Simulation summary

AM05 run on Hf3 N8 Si3 (R3, rhombohedral) (remark: doubtful: it includes the strain energy of another functional's geometry) finished: enthalpy of formation = -1.35 eV atom⁻¹
PBE+D3(BJ) run on Nb3MoS8 (Cm), -1.2% biaxial strain in the (100) plane finished: V/N = 17.7 Å^3/atom
GFN1-xTB (tight binding) run on Al1 Ga4 P5 (Imm2, orthorhombic), under biaxial strain of -1.5% in the (010) plane finished: E_strain = 4.565 meV atom⁻¹, average in-plane normal stress (+ tensile, − compressive) = -2.227 GPa
PBE run on O6 Pb2 Ti1 Zr1 (Pmm2, orthorhombic) (remark: doubtful) finished: electron band mass = 1.16 m_0
PBE run on Al1 Cd1 In1 Te4, 2D sheet finished: average nearest-neighbour interatomic distance = 2.752 Å, thickness excluding van der Waals radii = 10.94 Å, lattice constant a = 4.403 Å, average distance from the Te site to its first coordination shell = 2.840 Å
r²SCAN run on IrNi3Si4 (Pm) finished: smallest first-neighbour distance of silicon = 2.265 Å, longest Si bond length in the first coordination shell = 2.687 Å
HSE06@PBE run on YNbO4 (Cmmm), at 4.5 GPa finished: theoretical minimum vertical band gap = 4.523 eV; vs experimental value: YNbO4 (C2/c): optical gap 4.4 eV (at an unstated temperature, from Tauc plots of transmittance, on a single crystal)
PET-OMAD-S (machine-learned potential) run on Al1 Be3 (P-6m2, hexagonal) (remark: doubtful: it relaxed to a cell whose proportions differ from the given one's by over 8%) finished: V/N = 10.5 Å^3/atom